Calculated properties

crystal  symmetry  case  theory  remark  calculated band gap [eV]  expt.
trigonal In5AlP4As2  P3m1  -  GW (G₀W₀@HSE06)  -  1.4  -
tetragonal SiO2  I41/amd  using the GeO2 cell parameters  hybrid DFT (HSE06)  -  5.6  unstrained SiO2 (amorphous, fused silica): band gap = 9.0 eV (298 K)
tetragonal InGa2AlP4  P-42m  +1% biaxial strain parallel to (001), zero out-of-plane strain  DFT (r2SCAN)  -  1.7  -
tetragonal EuAgSeF  P4/nmm  uniaxial [110] strain of +3%, laterally clamped  r2SCAN+SOC  -  0.0  unstrained EuAgSeF (P4/nmm): band gap = 2.11 eV (powder, diffuse reflectance spectroscopy)
L10 VPt  -  +4.5% biaxial strain parallel to (100), zero out-of-plane strain  OFR2  -  0.0  -
trigonal RbPtO6I  P312  (11-20) biaxial strain, ε = -0.8%  N12-SX  -  3.9  -
TiSiO4  Pnc2  -  hybrid DFT (HSE06)  -  4.0  -
CdI2-type SiS2  P-3m1  +2.25% uniaxial strain along [11-20]  HSE06+D3(BJ)  -  1.9  -
tetragonal BeAg2GeS4  I-42m  using the BeAg2SnS4 cell parameters  hybrid DFT (HSE06)  -  1.7  -
hexagonal VWSe2Te2  P-6m2  -  hybrid DFT (HSE06)  doubtful  0.6  -
Ga2Al2N3As  P3m1  +3% biaxial strain in the (0001) plane, other dimensions held  DFT (LDA)  -  0.0  -
rhombohedral LuGaB2O6  R-3  -  HSEsol  -  6.7  -
trigonal CsLiZnF6  P312  shear strain of +1.5% between the [11-20] and [1-100] directions  PBEsol+U  -  0.0  -
orthorhombic TaW5  Cmmm  uniaxial [001] strain of -3.6%, laterally clamped  hybrid DFT (HSE06)  -  0.0  -
tetragonal Li3UO4  I4/mmm  uniaxial [100] strain of +3%, laterally clamped  DFT (r2SCAN)  -  1.2  -
rock-salt ScAs  Fm-3m  -  DFT (PBEsol)  -  0.0  band gap = 0 eV (metallic, no gap)